Computed values

Compound, Symmetry, Functional, Remark, Result, measured
bismuth metasilicate, #15, DFT (r2SCAN), -, bulk over shear modulus 1.49; longitudinal sound speed 3.45 km/s; transverse sound speed 2.05 km/s; mean sound speed 2.27 km/s; Debye temperature 276 K; minimum lattice thermal conductivity 0.70 W/(m K), -
Sr2RhSi3, Fmmm, DFT (r2SCAN), -, "electrons per atom (filled shells, Rh 4d) 8.6; band centre from the Fermi level (filled shells, Rh 4d) -2.23 eV; electrons per atom (filled shells, Si 3p) 3.2; band centre from the Fermi level (filled shells, Si 3p) -2.68 eV", -
Fe4Te3Se, #1, r²SCAN+rVV10, -, elastic constant (C24) -0.9 GPa; elastic constant (C25) -0.1 GPa; elastic constant (C26) -0.7 GPa; elastic constant (C34) -0.1 GPa; elastic constant (C35) -1.3 GPa; elastic constant (C36) -0.1 GPa, -
C13H8ClCuN5O, #11, r²SCAN+rVV10, -, quadrupole coupling size (O) 9.69 MHz; highest NQR line (O) 2.90 MHz; field gradient Vzz (Cl) 9.90 ×10²¹ V/m²; field gradient's asymmetry (Cl) 0.58; quadrupole coupling size (Cl) 19.6 MHz; highest NQR line (Cl) 10.3 MHz, -
CaMg4Ge2, #136, DFT (r2SCAN), "metallic, and in good metals electrons carry most of the heat", bulk over shear modulus 1.51; longitudinal sound speed 5.59 km/s; transverse sound speed 3.32 km/s; mean sound speed 3.67 km/s; Debye temperature 390 K; minimum lattice thermal conductivity 0.86 W/(m K), -
WPd12Ga3, #123, DFT (r2SCAN), -, energy of formation -0.37 eV/atom, -
Ca2LaNi6Zn9, P6/mmm, DFT (r2SCAN), -, mean Bader basin volume (Ca) 13.4 Å³; mean Bader basin volume (La) 20.6 Å³; mean Bader basin volume (Ni) 15.2 Å³; mean Bader basin volume (Zn) 15.7 Å³, -
HfAuAl2, P4/mmm, DFT (r2SCAN), -, volume 17.0 Å³/atom, -
cesium copper trichloride, #12, r²SCAN+rVV10 shifted to the HSE06 gap, -, refractive index at long wavelengths 1.82; electronic permittivity 3.32; refractive index at 589 nm 1.90; birefringence at long wavelengths 0.110; birefringence at 589 nm 0.151; onset of direct absorption at 1 per μm 2.56 eV, "CsCuCl3 (P6122): refractive index = 1.885 (powder, at 589 nm, along c, grain immersion)"
TiRh3Zn2, #123, DFT (r2SCAN), -, interband ε2 (0.5 eV) 65; interband ε2 (0.75 eV) 36; interband ε2 (1 eV) 32; interband ε2 (1.25 eV) 26; interband ε2 (1.5 eV) 25; interband ε2 (2 eV) 19, -
CaLaFeTiO6, #7, r²SCAN+U, -, field gradient Vzz (Ca) -2.06 ×10²¹ V/m²; field gradient's asymmetry (Ca) 0.25; quadrupole coupling size (Ca) 2.03 MHz; highest NQR line (Ca) 0.433 MHz; field gradient Vzz (La) -10.6 ×10²¹ V/m²; field gradient's asymmetry (La) 0.53, -
CaY3Rh8, R3m, DFT (r2SCAN), -, permittivity at 633 nm (ε1) -16; permittivity at 633 nm (ε2) 22, -